Simulation summary

platinum silicide (PtSi) [Fm-3m] by GGA-PBE => density of states within about 0.2 eV of the Fermi level 0.431 states/eV per atom, mean Fermi velocity 9.244 10⁵ m/s, shear modulus (Hill average) 26.47 GPa, Young's modulus (Hill average) 75.39 GPa, energy relative to the Pnma structure 340.2 meV/atom
NbTaC2 [Imm2] by SevenNet-0 (machine-learned potential) => volume 11.7 Å³ per atom
TiW2HfSi4 [Pm] by r²SCAN => lattice constant a 6.106 Å, lattice constant b 4.009 Å, lattice constant c 9.786 Å, density 9.794 g/cm³, mean distance to the nearest neighbour 2.514 Å, β of the conventional cell 90.72 °
TaNb2N3 [Cmcm], Cmcm order with 33% unlike pairs by MACE-MPA-0 (machine-learned potential) => energy of formation -1.11 eV per atom
B2 AgMg [Pm-3m], at 2 GPa by PBEsol+D3(BJ) => volume 16.4 Å³ per atom [experiment: AgMg (Pm-3m) at ambient pressure: volume = 18.16 Å³/atom (diffraction)]
tetragonal lead titanate by MACE-MPA-0 (machine-learned potential) => bulk modulus 74 GPa [experiment: bulk modulus = 88 GPa (tetragonal perovskite, single crystal, Brillouin light scattering)]
Ba3ZrTi2O9 [P4mm], +1% uniaxial strain along [001], other dimensions held by r²SCAN => calculated smallest direct gap 2.478 eV
MoWO6, 2D form, uniaxial strain of +0.5% parallel to the shortest primitive vector by rev-vdW-DF2 => hole mass (harmonic mean over directions) 1.142 m_e, energy relative to the unstrained cell 0.252 meV/atom, uniaxial stress, positive in tension 0.910 N/m
gallium antimonide-I by r²SCAN => volume 28.8 Å³ per atom
2H-tin disulfide by LDA => volume 21.7 Å³ per atom
NiCo3GeSi3 [R3], +2% (0001) biaxial strain by revPBE => calculated band gap 0.00 eV
alpha-gallium oxide [R-3c], using the V2O3 cell parameters by RPBE => calculated band gap 2.95 eV [experiment: unstrained Ga2O3 (α, corundum, R-3c): band gap = 5.1 eV]